Computed values

Task: estimate the DFT-PBE result for ScGa$_2$AlO$_6$ (R3).
Answer: formation energy from the elements -2.51 eV/atom

Q: What does DFT-PBEsol give for Ga$_2$NP (P3m1) (-3% biaxial strain in the (0001) plane)?
A: The (0001) out-of-plane strain is 1.613 %.

Q: What does GLLB-SC give for ordered Ba$_3$Si$_{0.5}$Ge$_{0.5}$O$_5$ (I-42m) (+1% biaxial strain in the (110) plane)?
A: The calculated band gap is 5.90 eV.

Task: estimate the DFT-PBE result for orthorhombic GdScO$_3$.
Answer: cell length a 5.783 angstrom, cell length b 8.025 angstrom, unit-cell parameter c 5.517 angstrom, crystal density 6.491 g/cm3 and nearest-neighbor distance averaged over all atoms 2.143 angstrom
As measured, it has a = 5.745, b = 7.929, c = 5.481 Å (diffraction, on the paper's own axes) and a density of 6.638 g/cm³ (perovskite, from unit-cell volume).

Task: estimate the DFT-PBEsol result for Mg$_3$Fe$_3$As$_4$ (P-43m) (remark: not the ground state).
Answer: total magnetic moment per atom 0.43 μB per atom

Q: What does PET-OMat-S (machine-learned potential) give for AuGaTe$_2$ (R-3m)?
A: The bulk modulus K is 56 GPa.

Q: What does Tersoff (force field) give for Ge3Si (P63mc) (+4.5% shear strain between [0001] and [1-100])?
A: The min. optical phonon freq. at Γ (imag. as negative) is 71.63 1/cm.

Q: What does DFT (r2SCAN) give for WMo$_2$ (P-3m1) (on the lattice of NbMo2)?
A: The DOS near E$_F$ (about ±0.2 eV) is 0.509 states/eV per atom.

Q: What does DFT-PBEsol give for BaNiF4 (Cmc21)?
A: The distance from barium to the furthest atom in its first coordination sphere is 2.772 angstrom.

Q: What does AM05 give for Hf$_2$ZrSiO$_8$ (Pmm2)?
A: The calculated E$_g$^dir is 1.702 eV.

Q: What does DFT-PBE give for ScInO$_3$ (R32) (+1% biaxial strain in the (0001) plane)?
A: The average volume per atom is 12.8 Å^3/atom.

Task: estimate the DFT (r2SCAN) result for cubic SrTiO$_3$ (+3% biaxial strain in the (001) plane).
Answer: strain energy per atom 23.71 meV/atom and mean in-plane stress σ$_∥$ (positive = tensile) 10.26 GPa

Task: estimate the EAM (force field) result for NiAg$_2$ (I4/mmm).
Answer: bulk modulus K 114 GPa

Q: What does HSE06@PBE give for SnWO$_5$ (I4mm) (at 10 GPa)?
A: The calculated band gap is 3.89 eV.

Q: What does DFT-PBE give for PdCoSe$_2$ (R-3m)?
A: The cell length a is 3.390 angstrom, the unit-cell parameter c is 22.42 angstrom, the crystal density is 7.218 g/cm3, the nearest-neighbor distance averaged over all atoms is 2.375 angstrom, the minimum distance from Pd to its nearest neighbors is 2.417 angstrom and the distance from palladium to the furthest atom in its first coordination sphere is 2.417 angstrom.

Task: estimate the MACE-MPA-0 (machine-learned potential) result for Mn2CoNiGe2 (P-6m2).
Answer: Hill-averaged shear modulus G$_H$ 63.27 GPa, VRH Young's modulus 164.1 GPa, stiffness matrix element C11 279.6 GPa, stiffness matrix element C12 129.4 GPa, stiffness matrix element C13 61.95 GPa and stiffness matrix element C33 189.8 GPa

Q: What does DFT-PBEsol give for Cr2FeCoO6 (R3) (-0.5% biaxial strain in the (11-20) plane)?
A: The total magnetic moment per atom is 1.04 μB per atom.

Task: estimate the PET-OMAD-S (machine-learned potential) result for Fe$_2$Si$_3$ (P-4c2) (+1.5% biaxial strain in the (001) plane).
Answer: average volume per atom 11.9 Å^3/atom

Q: What does DFT-PBEsol give for TaC (P6$_3$/mmc)?
A: The DOS near E$_F$ (about ±0.2 eV) is 0.440 states/eV per atom.

Q: What does DFT (LDA) give for Cs$_2$Zn$_3$N$_2$Se (P6/mmm) (at 4.5 GPa)?
A: The calculated band gap is 0.96 eV.

Q: What does DFT-PBE give for CuIn$_5$S$_4$Se$_4$ (Cmm2) (-4.5% uniaxial strain along [010])?
A: The strain energy per atom is 8.700 meV/atom and the uniaxial stress σ (positive in tension) is -2.269 GPa.

Q: What does PBE+D3(BJ) give for a 2D sheet of ordered Cd$_{0.5}$Hg$_{0.5}$Br$_2$ (+3.2% uniaxial strain in its plane, at right angles to a shortest lattice vector, other dimensions held)?
A: The E$_{vac}$ − E$_{VBM}$ is 7.08 eV.

Q: What does optB88-vdW give for SnGe$_4$Pb (C2)?
A: The DOS near E$_F$ (about ±0.4 eV) is 0.334 states/eV per atom.

Task: estimate the DFT (LDA) result for SiAs$_2$CSe$_5$ (P3m1).
Answer: average volume per atom 18.8 Å^3/atom

Task: estimate the DFT-PBE result for vacancy-ordered double perovskite Cs$_2$TeI$_6$.
Answer: isotropic Poisson ratio (VRH) 0.300, polycrystalline longitudinal sound velocity 2.164 km s⁻¹, polycrystalline transverse sound velocity 1.157 km s⁻¹ and Debye temperature from elastic constants 108.0 K

Task: estimate the DFT-PBE result for MgCoO2 (Cm) (+1% biaxial strain in the (100) plane, other dimensions held).
Answer: maximum atom-resolved spin moment 2.379 μ_B, strain energy per atom 1.751 meV/atom and mean in-plane stress σ$_∥$ (positive = tensile) 2.595 GPa

Task: estimate the DFT-PBE result for AuPdIn8 (C222) (remark: doubtful: the k-mesh, or the interpolation on it, may be too coarse).
Answer: DOS near E$_F$ (about ±0.2 eV) 0.455 states/eV per atom

Task: estimate the BLYP result for As (Pm-3m).
Answer: average volume per atom 22.9 Å^3/atom
In experiments on As (R-3m), the volume is 21.30 Å³/atom (4 K, diffraction).

Q: What does r2SCAN+rVV10 give for Sr$_2$HfPbO$_6$ (Fm-3m)?
A: The bulk modulus K is 157 GPa.

Q: What does DFT-PBEsol give for ZrGeSiO$_6$ (P2)?
A: The calculated E$_g$^dir is 4.566 eV.

Task: estimate the MACE-MPA-0 (machine-learned potential) result for MgCdZnO$_3$ (P3m1) (+1% biaxial strain in the (0001) plane, other dimensions held) (remark: without LO-TO splitting).
Answer: maximum zone-center phonon frequency (no LO-TO splitting) 551 1/cm

Task: estimate the WC result for α-NaOH (-1.5% uniaxial strain along [100], other dimensions held).
Answer: calculated E$_g$^dir 2.808 eV